DFT results

We ran LDA on hexagonal Zn3YMg3(0001) surface [P6_3/m, #176] (4.5 Å film) (remark: doubtful) and found that its density of states within about 0.2 eV of the Fermi level is 0.483 states/eV per atom.

When orthorhombic GdSr2O4 [Pbam, #55] is calculated with r2SCAN, the volume is 16 Å³ per atom.

We ran r2SCAN on B2 ScZn [Pm-3m] and found that its lattice constant a is 3.334 Å, its density is 4.944 g/cm³, its mean distance to the nearest neighbour is 2.887 Å and its shortest distance between two atoms is 2.887 Å. Experiment gives it a = 3.35 Å (diffraction).

We ran PBEsol on rhombohedral PdMgSrBa(11-20) surface [R3m, #160] (9.1 Å film) and found that its surface energy is 0.5 J/m².

We ran rVV10 on an atomically thin sheet of monoclinic Pt3TeS5 [Cm, #8] (2 layers) and found that its theoretical band gap is 0.5 eV.

When orthorhombic Ni2Ti2GeSi [Pmc2_1, #26] is calculated with BEEF-vdW (remark: doubtful: it includes the strain energy of another functional's geometry), the formation energy is -0.7 eV per atom.

We ran r2SCAN on the (110) surface of Mn3FeNi2 [P4/mmm] (6.0 Å film) (remark: doubtful) and found that its work function is 4.4 eV.

We ran r2SCAN on tetragonal Co6BaAs4 [I4/mmm, #139] and found that its formation energy is -0.3 eV per atom.

We ran MACE-MPA-0 (machine-learned potential) on half-Heusler NiZrGe and found that its longitudinal speed of sound in a polycrystal is 5.886 km/s, its transverse speed of sound in a polycrystal is 3.165 km/s and its elastic Debye temperature is 408.5 K.

We ran HSE06 on Sn substituting for Te (4-fold site) in Ga2Te5 [I4/m] (1 in 20) and found that its substitution energy is -0.3 eV.

When Se-site I (site 1 of 8) in a sheet of TiTa2HfSe8 (1 in 32) is calculated with r2SCAN, the density of states within about 0.4 eV of the Fermi level is 0.316 states/eV per atom.

When monoclinic ordered Ga0.625Al0.375Sb [Cm, #8] is calculated with r2SCAN, the lattice constant a is 7.529 Å, the lattice constant b is 4.348 Å and the lattice constant c is 28.51 Å.

When Ba-site Sr in rhombohedral Cr2Ba3S6 [R-3c, #167] (1 in 12) is calculated with HSE06 (remark: not the ground state; doubtful: it includes the strain energy of another functional's geometry), the substitution energy is 0.2 eV.

When Ta-site Mo (12-fold site) in orthorhombic Ta3B4 [Immm, #71] (1 in 15) is calculated with HSE06, the substitution energy is 1.5 eV.

When Pb substituting for Mo (next to 4 Nb and 4 Ta) in TaNb3Mo4 [Pmmm] (1 in 16) is calculated with HSE06, the density of states within about 0.4 eV of the Fermi level is 0.574 states/eV per atom.

When the (100) surface of MgSnN2 [Pna21] (14.8 Å film) is calculated with PBEsol, the ionization energy is 4.8 eV.

We ran N12 on a neutral Co vacancy (site 1 of 2) in orthorhombic Al3CoRhIr [Pmm2, #25] (48-atom cell) and found that its density of states within about 0.4 eV of the Fermi level is 0.327 states/eV per atom and its largest spin moment on one atom is 0.005 μB.

When Ta-site Nb in cubic Fe4TaHf [F-43m, #216] (12.5% Nb) is calculated with r2SCAN, the density of states within about 0.4 eV of the Fermi level is 0.708 states/eV per atom, the spin polarisation near the Fermi level is 2.74 %, the net spin moment of the cell is 59.46 μB and the largest spin moment on one atom is 2.407 μB.

We ran PBEsol on a neutral Sr vacancy (9-fold site) in monoclinic AuSr6N [C2/m, #12] (32-atom cell, from the pure elements) and found that its formation energy is 1.3 eV.

When cubic SnGaNi [F-43m, #216] is calculated with LDA, the density of states within about 0.4 eV of the Fermi level is 0.368 states/eV per atom.

When monoclinic Cr2ScTe4(001) surface [C2/m, #12] (6.1 Å film) is calculated with PBEsol, the magnetic moment is 0.4 μB per atom.

We ran SCAN on a neutral Sb-on-Sn antisite in MnSn2SbO8 [Cmmm] (24-atom cell) and found that its density of states within about 0.4 eV of the Fermi level is 0.091 states/eV per atom, its spin polarisation near the Fermi level is 89.11 %, its net spin moment of the cell is 8.977 μB and its largest spin moment on one atom is 4.168 μB.

We ran HSE06 on a neutral Ag vacancy in monoclinic AgLaBaS3 [C2/m, #12] (36-atom cell) and found that its theoretical gap between filled and empty levels is 0.000 eV.

We ran LDA on orthorhombic BiNa4Rb8As3 [Imm2, #44] (remark: doubtful: it includes the strain energy of another functional's geometry) and found that its energy of mixing from Rb2NaBi and Rb2NaAs in the P63/mmc structure is 7.324 meV/atom.

We ran r2SCAN on trigonal Pt6Ca2Si3 [P31m, #157] and found that its lattice constant a is 7.314 Å and its lattice constant c is 4.168 Å.

We ran PBEsol on rhombohedral NdNaSe2(11-20) surface [R-3m, #166] (4.2 Å film) and found that its mean distance to the nearest neighbour is 2.771 Å, its distance between the film's outermost nuclei is 2.236 Å and its shortest distance between two atoms is 2.745 Å.

We ran HSE06 on rhombohedral Eu2PBr(11-20) surface [R-3m, #166] (6.3 Å film) and found that its ionization energy is 3.1 eV.

We ran r2SCAN+rVV10 on Ir-site Co in cubic Ir3Ru [Pm-3m, #221] (1 in 24) and found that its density of states within about 0.4 eV of the Fermi level is 0.860 states/eV per atom, its spin polarisation near the Fermi level is -1.62 %, its net spin moment of the cell is 2.357 μB and its largest spin moment on one atom is 1.931 μB.

We ran r2SCAN on tetragonal Al5Pt4Rh(101) surface [P4/m, #83] (8.5 Å film) and found that its density of states within about 0.2 eV of the Fermi level is 0.338 states/eV per atom.

When a sheet of YFeF6 is calculated with PBEsol, the theoretical widest gap near the Fermi level is 1.518 eV and the theoretical gap between filled and empty levels is 1.518 eV.

We ran HSE12s on HfTiSnS6 [P3m1] and found that its theoretical widest gap near the Fermi level is 1.333 eV and its theoretical gap between filled and empty levels is 1.333 eV.

When Cu-site Mn (site 1 of 2) in monoclinic Cu2RbFrTe2 [Cm, #8] (1 in 12) is calculated with PBEsol, the substitution energy is 1.2 eV.